{"compound": "wurtzite LiF", "space_group": "P63mc", "system": "+2% biaxial strain in the (11-20) plane, other dimensions held", "method": "CHGNet 0.3.0 (machine-learned potential)", "strain-induced change in total energy [meV/atom]": 1.954, "average of the two in-plane principal stresses (tension taken as positive) [GPa]": 1.413}
{"compound": "hexagonal barium iron tungsten oxide Ba3Fe2WO9", "space_group": "P63mc, no. 186", "method": "PBE+U", "maximum site-projected spin moment [μB]": 4.220}
{"compound": "orthorhombic NbTaCN", "space_group": "Pmn21, no. 31", "method": "PW91", "remark": "doubtful: it includes the strain energy of another functional's geometry", "total energy with respect to the Cm configuration with 75% unlike-atom pairs [meV/atom]": -0.536}
{"compound": "cubic tin hafnium titanium oxide Sn2HfTiO6", "space_group": "Fm-3m, no. 225", "method": "GGA-PBEsol", "a-axis length [Å]": 7.990, "calculated density [g/cc]": 7.290, "avg. NN distance rNN [Å]": 2.132}
{"compound": "rhombohedral GeSi5C5Sn", "space_group": "R3, no. 146", "method": "PET-OMAD-S (machine-learned potential)", "G_Hill [GPa]": 114.5, "VRH Young's modulus [GPa]": 279.6, "elastic stiffness c11 [GPa]": 335.0, "elastic stiffness c12 [GPa]": 100.1, "elastic stiffness c13 [GPa]": 71.28, "elastic stiffness c33 [GPa]": 347.7}
{"compound": "hexagonal titanium molybdenum nitride TiMoN2", "space_group": "P-6m2, no. 187", "method": "PET-MAD-S 1.6 (machine-learned potential)", "G_Hill [GPa]": 174.7, "VRH Young's modulus [GPa]": 436.3, "elastic stiffness c11 [GPa]": 459.7, "elastic stiffness c12 [GPa]": 154.2, "elastic stiffness c13 [GPa]": 211.5, "elastic stiffness c33 [GPa]": 563.3}
{"compound": "monoclinic cadmium manganese selenide CdMnSe2", "space_group": "C2/m, no. 12", "system": "(010) in-plane biaxial strain of +1%", "method": "PET-OMat-S (machine-learned potential)", "volume per atom [A^3/atom]": 22.3}
{"compound": "Cd5HgS3Se3", "space_group": "P3m1", "method": "PBE+rVV10L", "remark": "doubtful: it includes the strain energy of another functional's geometry", "formation enthalpy [eV per atom]": -0.52}
{"compound": "MnCuTe2", "space_group": "P4/mmm", "method": "PET-OMat-S (machine-learned potential)", "formation enthalpy [eV per atom]": -0.03}
{"compound": "Ni2CuSn", "space_group": "Amm2", "method": "GGA-PBEsol", "a-axis length [Å]": 4.231, "unit cell dimension b [Å]": 5.269, "cell parameter along the c axis [Å]": 9.206, "calculated density [g/cc]": 9.699, "avg. NN distance rNN [Å]": 2.538}
{"compound": "rhombohedral titanium tantalum nitride TiTaN2", "space_group": "R-3m, no. 166", "method": "GGA-PBE", "frequency of the lowest Γ-point optical mode (negative values denote imaginary frequencies) [cm^-1]": 121.7}
{"compound": "tetragonal titanium cobalt boride Ti3Co5B2", "space_group": "P4/mbm, no. 127", "method": "GGA-PBE", "maximum site-projected spin moment [μB]": 0.000}
{"compound": "trigonal HfSSe", "space_group": "P3m1, no. 156", "system": "(0001) in-plane biaxial strain of +1%", "method": "PBE+D3(BJ)", "strain-induced change in total energy [meV/atom]": 2.058, "average of the two in-plane principal stresses (tension taken as positive) [GPa]": 1.493}
{"compound": "trigonal titanium niobium carbide TiNbC", "space_group": "P3m1, no. 156", "method": "DFT-LDA", "electronic DOS in a window of about ±0.2 eV centered on the Fermi energy [states/eV per atom]": 1.012, "average vF [10⁵ m/s]": 2.526}
{"compound": "orthorhombic aluminum tantalum oxide AlTaO4", "space_group": "Cmc21, no. 36", "method": "DFT-LDA", "remark": "doubtful", "hole effective mass (harmonic mean over directions) [m_0]": 1.305}
{"compound": "rhombohedral lithium nickel aluminum oxide Li4Ni3AlO8", "space_group": "R-3m, no. 166", "method": "PBE+U", "magnetic moment [μB/atom]": 0.19}
{"compound": "orthorhombic ordered Zr1.5Ti0.5N", "space_group": "Imma, no. 74", "system": "chemically ordered, Imm2", "method": "WC", "electronic DOS in a window of about ±0.4 eV centered on the Fermi energy [states/eV per atom]": 0.536}
{"compound": "trigonal Zn2SrPAs", "space_group": "P3m1, no. 156", "method": "MACE-MPA-0 (machine-learned potential)", "formation enthalpy [eV per atom]": -0.68}
{"compound": "monoclinic magnesium zinc oxide MgZn6O7", "space_group": "C2/m, no. 12", "method": "PBE0@PBE", "calculated min. direct gap [eV]": 3.773}
{"compound": "orthorhombic sodium magnesium fluoride NaMgF3", "space_group": "Cmcm, no. 63", "system": "starting from the Cmcm structure", "method": "r²SCAN+rVV10", "formation enthalpy [eV per atom]": -3.52, "measured": "NaMgF3 (Pnma): formation enthalpy = -1702 kJ/mol (powder, 298 K, precipitation calorimetry)"}
{"compound": "cubic scandium antimonide ScSb", "space_group": "Fm-3m, no. 225", "system": "fixed ScAs cell", "method": "GGA-PBE", "avg. NN distance rNN [Å]": 2.745, "average Sb-site bond length (6 nearest neighbors) [Å]": 2.745}
{"compound": "hexagonal GaInSSe", "space_group": "P-6m2, no. 187", "method": "rVV10", "calculated min. direct gap [eV]": 0.305}
{"compound": "ZnHgSSe", "space_group": "R3m", "system": "+2% uniaxial strain along [11-20]", "method": "Stillinger-Weber (force field)", "strain-induced change in total energy [meV/atom]": 2.357, "uniaxial stress (+ tensile, − compressive) [GPa]": 1.588}
{"compound": "monoclinic Cd4MgS3Se2", "space_group": "Cm, no. 8", "method": "GGA-PBE", "formation enthalpy [eV per atom]": -0.65}
{"compound": "CdHgSe2", "space_group": "P3m1", "system": "+1.2% uniaxial strain along [1-100]", "method": "PET-OMAD-S (machine-learned potential)", "frequency of the lowest Γ-point optical mode (negative values denote imaginary frequencies) [cm^-1]": 23.86}
{"compound": "rhombohedral scandium aluminum bismuth oxide ScAl2BiO6", "space_group": "R3, no. 146", "method": "LAK", "calculated min. direct gap [eV]": 3.759}
{"compound": "monoclinic indium copper oxide InCu7O4", "space_group": "C2/m, no. 12", "system": "(001) in-plane biaxial strain of +2.25%", "method": "GGA-PBEsol", "volume per atom [A^3/atom]": 14.0}
{"compound": "monoclinic MnFe2 intermetallic", "space_group": "C2/m, no. 12", "system": "-2.25% strain along the [100] axis, no transverse cell relaxation", "method": "MEAM (force field)", "remark": "doubtful", "strain-induced change in total energy [meV/atom]": 4.804, "uniaxial stress (+ tensile, − compressive) [GPa]": -5.859}
{"compound": "trigonal PbSiBi2", "space_group": "P3m1, no. 156", "method": "GGA-PBE", "calculated density [g/cc]": 9.062, "avg. NN distance rNN [Å]": 3.020, "a-axis length [Å]": 3.847, "cell parameter along the c axis [Å]": 9.340, "average Si-site bond length (3 nearest neighbors) [Å]": 2.786}
{"compound": "trigonal Zn2HgSeTe2", "space_group": "P3m1, no. 156", "system": "external pressure of 4 GPa", "method": "revPBE", "calculated energy band gap [eV]": 0.00}
{"compound": "tetra-auricupride (CuAu)", "method": "DFT-LDA", "remark": "doubtful: it includes the strain energy of another functional's geometry", "formation enthalpy [eV per atom]": -0.01, "measured": "formation enthalpy = -18 kJ/mol (at 320 K, by liquid tin solution calorimetry)"}
{"compound": "cubic palladium antimonide PdSb", "space_group": "F-43m, no. 216", "method": "MACE-MPA-0 (machine-learned potential)", "volume per atom [A^3/atom]": 27.0, "measured": "PdSb (P63/mmc): volume = 20.10 Å³/atom (diffraction)"}